- monoclinic Na₃In₂Cl₅ [C2/m]: AM05 calculated direct band gap 3.037 eV
- cubic SrWO₃: GGA-PBEsol bulk modulus B 212 GPa
- TaVN2 [P-6m2]: GGA-PBE average volume per atom 9.9 Å³/atom
- monoclinic W₄S₇Se [Pm]: LDA formation energy -1.11 eV atom⁻¹
- monoclinic HfZr₃Si₂Ge₂ [Pm]: optB88-vdW DOS near E_F (about ±0.2 eV) 0.225 states/eV per atom
- orthorhombic Sb₂GaP₃ [Imm2]: GGA-PBEsol formation energy 0.03 eV atom⁻¹
- SnPb2SeTe2 [P3m1]: rev-vdW-DF2 (remark: doubtful) orientationally averaged effective hole mass (harmonic average) 0.091 m₀
- trigonal NaLiO₂ [P3m1]: r²SCAN orientationally averaged effective hole mass (harmonic average) 2.485 m₀
- hexagonal tungsten phosphide [P6̄m2]: LDA average volume per atom 14.0 Å³/atom [experiment: WP (Pnma): volume 14.39 Å³/atom (diffraction)]
- orthorhombic Ba₂InSbTe₅ [Cmc2₁]: GGA-PBEsol orientationally averaged effective hole mass (harmonic average) 0.383 m₀
- monoclinic Tl₂Na₃Ag₃Se₄ [Cm], lattice parameters set to K₂Na₃Ag₃Se₄ values: RPBE electron band mass 0.54 m₀
- monoclinic Y₂ScInN₄ [P2/m]: r²SCAN unit cell dimension a 5.787 Å, unit-cell parameter b 3.366 Å, lattice constant c 5.852 Å, crystal density 6.114 g/cm3, mean nearest-neighbor separation 2.346 Å, conventional unit cell angle β 110.3 °
- HfTiN2 [C2/m]: PET-MAD-S 1.6 (machine-learned potential) min. optical phonon freq. at Γ (imag. as negative) 123.3 cm^-1
- tetragonal YAlN₂ [I4₁/amd]: MS2 electron band mass 0.34 m₀
- monoclinic Nb₃Cr₂N₅ [C2/m], +3.6% (100) biaxial strain: GGA-PBE maximum distance from N to its first-shell neighbors 2.269 Å, out-of-plane strain normal to (100) -2.708 %
- orthorhombic WNbO₄ [Cmmm]: PET-OMat-S (machine-learned potential) (remark: doubtful: it relaxed to a cell whose proportions differ from the given one's by over 8%) average volume per atom 12.4 Å³/atom
- Sn3C2Ge [P3m1]: GGA-PBE formation energy 0.74 eV atom⁻¹
- monoclinic MgZn₇O₈ [Pm]: GGA-PBE calculated direct band gap 0.982 eV
- tetragonal hafnia [P4₂/nmc], +1.5% (001) biaxial strain: r²SCAN calculated direct band gap 4.637 eV [experiment: unstrained HfO2 (monoclinic, P21/c): smallest direct gap 5.61 eV (powder, 300 K, diffuse reflectance)]
- Ba2InTaO6 [P4/mmm]: HSEsol calculated bandgap 1.78 eV
- hexagonal NaBiO₂ [P6₃/mmc]: GGA-PBE average volume per atom 19.5 Å³/atom [experiment: NaBiO2 (C2/c): volume 15.60 Å³/atom (diffraction)]
- orthorhombic NbAlB₄ [Pmmm], -1.2% (100) biaxial strain: PET-MAD-S 1.6 (machine-learned potential) average volume per atom 8.7 Å³/atom
- MgCoO2 [P3m1]: MACE-MPA-0 (machine-learned potential) (remark: not the ground state) G_VRH 48.95 GPa, Hill-averaged Young's modulus 130.8 GPa, elastic modulus C11 208.1 GPa, elastic modulus C12 110.9 GPa, elastic modulus C13 97.55 GPa, elastic modulus C33 177.6 GPa
- orthorhombic Ta₂CrN₃ [Immm]: WC DOS near E_F (about ±0.2 eV) 0.552 states/eV per atom, spin polarization near the Fermi level 40.55 %, maximum atom-resolved spin moment 2.272 Bohr magnetons